DFT results

1. KHS [P2_1/m, monoclinic]: PET-OMAD-S (machine-learned potential) atomic volume 22.3 Å³ per atom
2. ordered ZnS0.2Se0.8 [I-4, tetragonal]: r2SCAN E_f -0.87 eV atom⁻¹
3. Ag2CuSn [Imm2, orthorhombic]: PET-OMat-S (machine-learned potential) shear modulus (VRH average) 15.29 GPa, Young's modulus E in the Hill approximation 43.18 GPa, νH 0.412, speed of sound (longitudinal, polycrystalline) 3.323 km/s, shear sound speed (polycrystalline) 1.288 km/s, ΘD (elastic) 166.1 K
4. LaHF2 [R3m]: r²SCAN+D3(BJ) (remark: without LO-TO splitting) top zone-centre optical mode 1278 cm⁻¹
5. VPd [P4/mmm, tetragonal]: HISS+SOC (remark: without LO-TO splitting) top zone-centre optical mode 259 cm⁻¹
6. SnGe2SeTeS [Cm, monoclinic]: PBEsol (remark: doubtful: the cell and its end members may not have kept one structure) SnGe2SeTe2–SnGe2SeS2 mixing energy (P3m1 endmembers as reference) 25.01 meV/atom
7. Fe2Co [P-3m1], -3% biaxial strain in the (0001) plane: PET-OMat-S (machine-learned potential) lowest optical phonon frequency at Γ (imaginary shown as negative) 208.5 cm⁻¹
8. In2SiS [R-3m, rhombohedral]: LDA electronic DOS in a window of about ±0.2 eV centered on the Fermi energy 0.435 states/eV per atom, avg. Fermi velocity vF 7.698 10⁵ m/s
9. Ga3P2Sb [P-4m2, tetragonal]: PBEsol E_f -0.26 eV atom⁻¹
10. ZnMoN2 [P63/mmc], +1.5% biaxial strain in the (10-10) plane, other dimensions held: PBEsol (remark: without LO-TO splitting) top zone-centre optical mode 696 cm⁻¹
11. CoSbS [Pca2_1, orthorhombic]: r2SCAN calculated E_gap 0.74 eV; vs experiment: CoSbS (Pbca): band gap 0.62 eV (single crystal, 10 K, absorption edge in optical conductivity)
12. AgNa2YCl6 [R3]: r2SCAN E_f -2.03 eV atom⁻¹
13. NiCu4 [I4/m, tetragonal], lattice parameters set to PdCu4 values: r2SCAN electronic DOS in a window of about ±0.2 eV centered on the Fermi energy 0.443 states/eV per atom
14. HfMoSi [Fmmm, orthorhombic]: PET-OMAD-S (machine-learned potential) (remark: without LO-TO splitting) top zone-centre optical mode 410 cm⁻¹
15. RbCl [P6_3/mmc, hexagonal]: r²SCAN+rVV10 atomic volume 35.0 Å³ per atom; vs experiment: RbCl (Fm-3m): volume 35.63 Å³/atom (diffraction)
16. Rb2CaBrClI2 [Immm, orthorhombic]: r2SCAN calculated E_gap 4.67 eV
17. LaYIn2S6 [Pmn2_1, orthorhombic]: PET-OMat-S (machine-learned potential) max. Γ phonon freq. (computed cell) 307.2 cm⁻¹
18. Li2GeSe3 [Cc, monoclinic]: SCAN+rVV10 calculated smallest direct gap 1.999 eV
19. F [I4/m], at 2 GPa: GLLB-SC calculated E_gap 5.75 eV
20. Ga4PBi3 [R3m, rhombohedral]: r2SCAN atomic volume 28.9 Å³ per atom
21. SrRu2GeAs [I4mm, tetragonal], +3% (001) biaxial strain, out-of-plane dimension fixed: SCAN electronic DOS in a window of about ±0.2 eV centered on the Fermi energy 0.488 states/eV per atom
22. HfAuPtZn [F-43m]: SOGGA11 atomic volume 17.2 Å³ per atom
23. CuGaSe2 [R-3m, rhombohedral]: r2SCAN atomic volume 22.7 Å³ per atom; vs experiment: CuGaSe2 (I-42d): volume 21.76 Å³/atom (293 K, diffraction)
24. NbTi2Mo3 [Amm2, orthorhombic]: HISS atomic volume 16.0 Å³ per atom
25. ordered Ga0.5Al0.5P0.75Sb0.25 [Cmm2, orthorhombic]: LDA electron band mass 0.18 m_0
26. CuF3 [R-3c, rhombohedral]: vdW-DF2 (remark: without LO-TO splitting) top zone-centre optical mode 507 cm⁻¹
27. HfTa3Rh4 [Cm], +0.8% biaxial strain in the (001) plane: HSE06 calculated E_gap 0.00 eV
28. ordered Ta0.5Nb0.5As0.5P0.5 [Pc, monoclinic], (010) in-plane biaxial strain of +1%: r2SCAN lowest optical phonon frequency at Γ (imaginary shown as negative) 117.3 cm⁻¹
29. ordered Ge0.25Sn0.625Si0.125 [Cmm2, orthorhombic], +3% (001) biaxial strain, out-of-plane dimension fixed: LDA calculated E_gap 0.00 eV
30. ordered Mg0.5Zn0.5Se [P-4m2, tetragonal], strained +0.75% in shear between [100] and [001]: GW (G0W0@HSE06) calculated E_gap 3.57 eV
31. YScO3 [R3c, rhombohedral]: DD-r²SCANH calculated E_gap 7.28 eV; vs experiment: YScO3 (phase not stated): band gap 5.8 eV (film, co-sputtered on Ge)
32. In2Ga2S5Se [C2]: MS-B86bl calculated E_gap 0.26 eV